Task: estimate the WC result for rhombohedral TiMo<sub>4</sub> [R-3m] (constrained to the CrMo<sub>4</sub> lattice).
Answer: DOS within ~0.2 eV of E<sub>F</sub> 0.535 states/eV per atom

Q: What does GGA-PBEsol give for orthorhombic zirconium disilicide [Cmcm] (uniaxial ε_[100] = +3%, ε<sub>⊥</sub> = 0)?
A: The DOS within ~0.2 eV of E<sub>F</sub> is 0.266 states/eV per atom, the total energy per atom referenced to zero strain is 11.04 meV per atom and the uniaxial tensile stress (negative in compression) is 7.012 GPa.

Task: estimate the HSEsol result for PdCo8 [I4/mmm] (+3% biaxial strain in the (001) plane, other dimensions held) (remark: doubtful: the cells may be in different spin or electronic states, so their differences needn't come from the stated change).
Answer: DOS within ~0.2 eV of E<sub>F</sub> 0.219 states/eV per atom, spin polarisation of the electronic states near the Fermi level -19.52 %, largest local spin magnetic moment μ<sub>spin</sub> 2.168 μB, total energy per atom referenced to zero strain -0.728 meV per atom and average in-plane normal stress (+ tensile, − compressive) 4.072 GPa

Q: What does GGA-PBEsol give for A15 Mo<sub>3</sub>Pt?
A: The DOS within ~0.2 eV of E<sub>F</sub> is 1.023 states/eV per atom.

Q: What does GGA-PBEsol give for hexagonal BaNiZn [P-6m2]?
A: The DOS within ~0.2 eV of E<sub>F</sub> is 0.503 states/eV per atom, the Fermi-surface average of v<sub>F</sub> is 4.419 10⁵ m/s, the shear modulus (VRH average) is 17.66 GPa, the VRH-averaged elastic modulus E is 47.23 GPa, the C11 is 75.62 GPa and the C12 is 49.16 GPa.

Task: estimate the HSE06 result for Heusler TiCo2Al [Fm-3m] (+2% uniaxial strain along [110]) (remark: doubtful).
Answer: DOS within ~0.2 eV of E<sub>F</sub> 0.219 states/eV per atom, spin polarisation of the electronic states near the Fermi level 84.26 % and largest local spin magnetic moment μ<sub>spin</sub> 1.147 μB
As measured, unstrained TiCo2Al (Fm-3m) has an ordered moment of 0.35 μB (for Co).

Task: estimate the SCAN result for tetragonal Sr<sub>2</sub>Cu [I4/mcm].
Answer: DOS within ~0.2 eV of E<sub>F</sub> 0.804 states/eV per atom

Q: What does HISS give for tetragonal NbNi<sub>2</sub>Si<sub>2</sub> [I4/mmm]?
A: The DOS within ~0.2 eV of E<sub>F</sub> is 0.256 states/eV per atom.

Q: What does GGA-PBEsol give for hexagonal PdCu<sub>2</sub>Sn<sub>2</sub> [P-6m2]?
A: The DOS within ~0.2 eV of E<sub>F</sub> is 0.282 states/eV per atom, the shear modulus (VRH average) is 34.87 GPa, the VRH-averaged elastic modulus E is 94.72 GPa, the C11 is 163.4 GPa, the C12 is 113.9 GPa and the C13 is 54.58 GPa.

Task: estimate the r²SCAN result for orthorhombic Ti<sub>2</sub>VMoN<sub>2</sub> [Imm2] (-2% [001] uniaxial strain).
Answer: DOS within ~0.2 eV of E<sub>F</sub> 0.651 states/eV per atom, total energy per atom referenced to zero strain 2.881 meV per atom and uniaxial tensile stress (negative in compression) -3.810 GPa

Task: estimate the TM result for tetragonal Hf<sub>2</sub>MoAg [P4/mmm].
Answer: DOS within ~0.2 eV of E<sub>F</sub> 0.787 states/eV per atom and Fermi-surface average of v<sub>F</sub> 4.148 10⁵ m/s

Q: What does r²SCAN give for Y2SiSe [I41/amd]?
A: The DOS within ~0.2 eV of E<sub>F</sub> is 0.142 states/eV per atom.

Q: What does r²SCAN give for MgTaF6 [Fm-3m]?
A: The DOS within ~0.2 eV of E<sub>F</sub> is 1.696 states/eV per atom.

Task: estimate the optB88-vdW result for Y3AgAl3Ge2 [P-62m].
Answer: DOS within ~0.2 eV of E<sub>F</sub> 0.462 states/eV per atom

Task: estimate the GGA-PBEsol result for MoNi [Pmma] (+2.25% shear strain between [001] and [100]).
Answer: DOS within ~0.2 eV of E<sub>F</sub> 0.892 states/eV per atom, Fermi-surface average of v<sub>F</sub> 3.244 10⁵ m/s, total energy per atom referenced to zero strain 2.177 meV per atom and shearing stress 2.434 GPa

Task: estimate the r²SCAN result for cubic Al<sub>2</sub>WMo [Fm-3m].
Answer: DOS within ~0.2 eV of E<sub>F</sub> 1.185 states/eV per atom and Fermi-surface average of v<sub>F</sub> 4.567 10⁵ m/s